Calculated properties

When Cr₂GaC (chromium gallium carbide) [P6₃/mmc] is calculated with rev-vdW-DF2, the V/N is 11.0 Å3/atom.
We ran DFT-PBE on FeSi-type chromium monosilicide and found that its V/N is 12.1 Å3/atom. Experimentally, it has a volume of 12.33 Å³/atom (diffraction).
We ran optB88-vdW on NdN [Fm-3m] and found that its V/N is 17.1 Å3/atom. When NdN (Fm-3m) is measured, the volume is 16.90 Å³/atom (diffraction).
We ran rev-vdW-DF2 on CdSiP2 [I-42d] and found that its V/N is 21.3 Å3/atom.
We ran RPBE on gadolinium orthoaluminate perovskite and found that its V/N is 10.9 Å3/atom. Experiment gives it a volume of 10.38 Å³/atom (295 K, diffraction).
When AgVO₂(IO₃)₂ [Pccn] is calculated with DFT-PBEsol, the V/N is 13.6 Å3/atom.
We ran DFT (LDA) on Ru2MnGe [Fm-3m] and found that its V/N is 12.7 Å3/atom.
We ran DFT-PBEsol on antifluorite dimagnesium silicide and found that its V/N is 21.1 Å3/atom. Experimentally, it has a volume of 21.22 Å³/atom (diffraction).